Calculated properties

formula  space group  system  theory  remark  result  lab value
polar orthorhombic hafnium dioxide  Pca2<sub>1</sub>  -  DFT (PBE)  -  cell volume per atom 11.3 Å³/atom  HfO2 (P21/c): volume = 11.53 Å³/atom (diffraction)
AlB2-type chromium diboride  -  -  DFT (PBEsol)  not the ground state  DOS within ~0.2 eV of E<sub>F</sub> 0.834 states/eV per atom; average v<sub>F</sub> 2.820 10⁵ m/s; DOS spin polarization near E<sub>F</sub> 51.89 %; maximum spin magnetic moment on a single atom 0.430 μ_B  ordered moment = 0.5 μB (hexagonal C32 (AlB2-type), single crystal, for Cr, neutron scattering)
PbCdCs<sub>2</sub>Br<sub>6</sub>  Fm-3m  +1% biaxial strain in the (001) plane  DFT (PBEsol)  -  reciprocal of the direction-averaged inverse hole effective mass 0.492 m0; E<sub>strained</sub> − E<sub>unstrained</sub> 1.147 meV atom⁻¹; mean in-plane stress σ<sub>∥</sub> (positive = tensile) 0.522 GPa  -
Co<sub>2</sub>NCl  P3m1  -  PET-OMat-S (machine-learned potential)  -  Hill-averaged shear modulus G<sub>H</sub> 29.24 GPa; VRH-averaged elastic modulus E 78.71 GPa; stiffness matrix element C11 124.6 GPa; stiffness matrix element C12 84.34 GPa; stiffness matrix element C13 49.59 GPa; stiffness matrix element C33 150.6 GPa  -
Zn<sub>2</sub>Ni<sub>5</sub>Fe<sub>3</sub>  P4/mmm  -  DFT (PBE)  -  net spin moment 1.01 μ_B/atom  -
SnZrBa<sub>2</sub>O<sub>6</sub>  P4/mmm  -  LAK  doubtful: it includes the strain energy of another functional's geometry  enthalpy of formation -3.10 eV atom⁻¹  -
TaTiSi<sub>2</sub>  Pmmm  -  DFT (PBE)  -  cell volume per atom 15.2 Å³/atom  -
RuPbPAs  P3m1  -  DFT (PBEsol)  -  enthalpy of formation 0.11 eV atom⁻¹  -
Cs2AuInCl6  Pmn21  on the lattice of Cs2AuInBr6  DFT (PBE)  -  mean distance to the closest neighbouring atom 2.733 angstrom; average distance from the Cl site to its first coordination shell 2.598 angstrom  -
chalcopyrite copper indium selenide  -  +3% biaxial strain in the (001) plane, other dimensions held  DFT (PBEsol)  -  calculated E<sub>g</sub> 0.00 eV  unstrained CuInSe2 (chalcopyrite, I-42d): band gap = 1.0 eV (direct)
In2Ga2Se3Te  P3m1  +1.5% biaxial strain in the (0001) plane, other dimensions held  HSE06 hybrid DFT  -  calculated E<sub>g</sub> 0.56 eV  -
CuO  -  sheet, on the lattice of SnO  DFT (PBEsol)  -  mean distance to the closest neighbouring atom 1.911 angstrom; separation of the outermost nuclei along the surface normal 0.548 angstrom; mean Cu-site bond distance (CN = 4) 1.911 angstrom  -
MnFe2PtNi8  P4mm  -  PET-OMat-S (machine-learned potential)  -  lowest zone-centre optic mode frequency (negative when imaginary) 96.07 1/cm  -
MoZr<sub>2</sub>N<sub>3</sub>  I4/mmm  -  MACE-MPA-0 (machine-learned potential)  -  bulk modulus B<sub>0</sub> 269 GPa  -
Sr<sub>2</sub>CuWO<sub>6</sub> (strontium copper tungstate)  Fm-3m  -  DFT (PBEsol)  -  cell volume per atom 12.3 Å³/atom  Sr2CuWO6 (I4/m): volume = 12.32 Å³/atom (diffraction)
WTiO<sub>5</sub>  Pmc2<sub>1</sub>  +2% biaxial strain in the (001) plane  PET-OMAD-S (machine-learned potential)  -  E<sub>strained</sub> − E<sub>unstrained</sub> 1.036 meV atom⁻¹; mean in-plane stress σ<sub>∥</sub> (positive = tensile) 0.764 GPa  -
SnGe  P-6m2  +3% biaxial strain in the (11-20) plane  GFN1-xTB (tight binding)  -  E<sub>strained</sub> − E<sub>unstrained</sub> 17.08 meV atom⁻¹; mean in-plane stress σ<sub>∥</sub> (positive = tensile) 3.143 GPa  -
rock-salt stannous sulfide  Fm-3m  -  r2SCAN meta-GGA  -  cell volume per atom 24.5 Å³/atom  volume = 24.39 Å³/atom (diffraction)
NaSn2As2  R-3m  -  DFT (PBE)  -  DOS within ~0.2 eV of E<sub>F</sub> 0.313 states/eV per atom  -
InPd<sub>5</sub>As  P4/mmm  +2% biaxial strain in the (001) plane  AM05  -  calculated E<sub>g</sub> 0.00 eV  -
NiPdPtCo  Pmmm  -  DFT (PBEsol)  -  cell volume per atom 12.8 Å³/atom  -
Sn7Si5  P3m1  -1% biaxial strain in the (0001) plane  DFT (PBE)  -  lattice strain perpendicular to the (0001) planes 0.604 %  -
SnSSe  Cc  +1.6% uniaxial strain along [010], other dimensions held  DFT-LDA  -  electron band mass 0.26 m0  -
MnFeCo6  P4/mmm  -  BLYP  -  net spin moment 1.63 μ_B/atom  -